1. defect chalcopyrite HgAl2Se4 (I-4): r2SCAN+rVV10 bulk modulus K 41 GPa [experiment: bulk modulus = 66 GPa (defect chalcopyrite, second-order Birch-Murnaghan fit, high-pressure X-ray diffraction)]
2. Re4As5S4 (F-43m): r2SCAN bulk modulus K 103 GPa
3. Ag3Sn2Ge3P6 (I-43m): r2SCAN+rVV10 bulk modulus K 74 GPa
4. Rb2Ti2Se5 (C2/c): r2SCAN+rVV10 bulk modulus K 29 GPa
5. LiNb18Ga11 (C2): r2SCAN bulk modulus K 172 GPa
6. Sn7W8TcO32 (C2): r2SCAN bulk modulus K 68 GPa
7. LiMgPdSn-type TiFeCoAl: r2SCAN+rVV10 bulk modulus K 211 GPa
8. SrGeTeO6 (P312): r2SCAN+rVV10 bulk modulus K 116 GPa
9. cubic ScN, no spin: r2SCAN bulk modulus K 213 GPa [experiment: ScN (Fm-3m): bulk modulus = 221 GPa (powder, synchrotron XRD in a diamond anvil cell to 53.9 GPa)]
10. AlNbO4 (Pbcn): r2SCAN bulk modulus K 249 GPa
11. MgCd4O5 (I4/m): r2SCAN bulk modulus K 149 GPa
12. Mn2CuAl3 (Cmmm): r2SCAN bulk modulus K 110 GPa
13. hcp Tc (P63/mmc): r2SCAN bulk modulus K 319 GPa [experiment: bulk modulus = 278 GPa (hcp, polycrystal, 298 K)]
14. TiVGaN (P63mc): r2SCAN bulk modulus K 167 GPa
15. Na3CrF6 (P21/c): r2SCAN bulk modulus K 55 GPa
16. TlBi3O4Cl2 (P4/mmm): r2SCAN+rVV10 bulk modulus K 60 GPa